First-principles data

At the LDA level, the (10-10) surface of MgRuAs (P-62m) (11.6 Å film) shows a work function of 4.43 eV.

According to DD-RSH-CAM, monoclinic Pb₂AgClBr₄ (C2/m) has a computed largest gap near EF of 3.733 eV and a computed HOMO-LUMO energy gap ΔEHL of 3.733 eV.

According to HSE06, the (010) surface of Cd2ZnSeTe2 (Cmc21) (11.4 Å film) has a surface energy of 0.24 J/m2.

At the LDA level, Ni_Co in cubic CoRuV₆ (Pm3̄) (1 in 4) (remark: doubtful: it includes the strain energy of another functional's geometry) shows an energy of substitution of 0.19 eV.

At the r²SCAN+rVV10 level, the (100) surface of YNiO3 (Pnma) (8.2 Å film) shows a net spin moment of 0.20 μB/atom.

According to PBEsol, orthorhombic Al₂CuNi₂Ti (Amm2) has a N(E) within ~0.4 eV of EF of 0.687 states/eV per atom.

According to HSE06, tetragonal Mg₂NF (I4₁/amd) has a unit-cell parameter a of 4.166 Å and a lattice parameter c of 10.07 Å. Measurements on it find a = 4.186, c = 10.042 Å (diffraction).

At the PBEsol level, the (11-20) surface of Ba2PtGa (R3m) (9.0 Å film) shows a computed VBM–CBM gap of 0.00 eV.

According to PBEsol, the (010) surface of Mg2Cd3Se2Te3 (Cm) (8.9 Å film) has an electron affinity of 3.80 eV.

According to HSE06+D3(BJ), a sheet of Zr2SSeTe2 (Pm) (4 layers) has an E_vac − E_VBM of 5.07 eV.

According to OFR2, Ag_Cu in trigonal Cu₂Ir (P3̄m1) (1 in 18) has a N(E) within ~0.4 eV of EF of 0.685 states/eV per atom.

At the optB88-vdW level, trigonal Mo₂Ta₂S₅Se₃ (P3m1) shows a N(E) within ~0.4 eV of EF of 0.370 states/eV per atom.

At the SCAN level, the (010) surface of Al2SSe2 (Imm2) (11.3 Å film) shows a computed VBM–CBM gap of 2.87 eV.

According to HSE06, the (100) face of tetragonal Zn₂Rh₂Y (P4/mbm) (18.0 Å film) has a N(E) within ~0.2 eV of EF of 0.285 states/eV per atom.

According to PBEsol, neutral V_Pt in orthorhombic Pt₂Ru₃W₃ (Pmmm) (32-atom cell, from the pure elements) has a formation enthalpy of 4.11 eV.

According to PBEsol, the (111) face of cubic RuRb₂I₆ (Fm3̄m) (12.7 Å film) has a computed VBM–CBM gap of 0.00 eV.